Calculated properties

r2SCAN meta-GGA predicts that Pt₃Y₂Si (P2₁) has a volume of 19.3 Å³/atom.
DFT (PBEsol) predicts that vanadium monoxide (Pmmn) (compare: mixture) has a volume in PBEsol of 9.00 Å³ per atom, a formation energy in PBEsol of -1.737 eV per atom and a largest moment on an atom in PBEsol of 1.51 μB. Experimentally, VO (Fm-3m) has a volume of 8.57 Å³/atom (diffraction). Experimentally, VO (face-centred cubic, Fm-3m) has a formation enthalpy of -2.238 eV/atom (298 K).
r2SCAN meta-GGA predicts that Pt₄Ba₂Si (R3m) has a formation energy of -0.93 eV/atom.
r2SCAN+rVV10 gives CaLiSb (F4̄3m) a calculated band gap of 1.84 eV.
HSE06 hybrid DFT gives Rb3Cu2Sn2Cl13 (Pmm2) a calculated least direct gap of 1.23 eV.
r2SCAN meta-GGA gives W4MoC5 (P-6m2) a density of 14.23 g/cm³, an energy above competing phases of 1 meV/atom, a cohesive energy of 7.73 eV/atom and a states at Fermi level of 0.15 per eV per atom.
HSE06 hybrid DFT gives antifluorite potassium sulfide a calculated band gap of 3.36 eV.
DFT (PBE) predicts that PtUSb (Imm2) has a volume of 22.9 Å³/atom.
r2SCAN+D4 predicts that P₃N₅H₄Br₆ (Cm) has a volume of 20.4 Å³/atom.
r2SCAN+rVV10 predicts that HfZnN₂ (P6₃mc) has a volume of 12.0 Å³/atom.
r2SCAN+U+rVV10 gives Fe₂CaCl₆ (C2/m) a density of 2.85 g/cm³ and an energy above competing phases of 26 meV/atom.
r2SCAN meta-GGA gives Sc2FeSi2 (C2/m) a density of 4.09 g/cm³, an energy above competing phases of -1 meV/atom and a states at Fermi level of 0.67 per eV per atom.
r2SCAN meta-GGA predicts that MnPdSi (Pnma) has a largest atomic moment of 3.54 μB, a magnetisation of 0.90 T and a size of the spin polarisation at Fermi level of 7 %.
r2SCAN+rVV10 gives Sn₃La₂Ca₃ (P6₃/mcm) a volume of 33.8 Å³/atom.
r2SCAN meta-GGA predicts that CrCoCs₂S₄ (C2) has a formation energy of -1.07 eV/atom.
r2SCAN+rVV10 predicts that La₂TeI₂ (R3̄m) has a density of 5.67 g/cm³, an energy above competing phases of -5 meV/atom, a cohesive energy of 4.51 eV/atom and a states at Fermi level of 0.50 per eV per atom.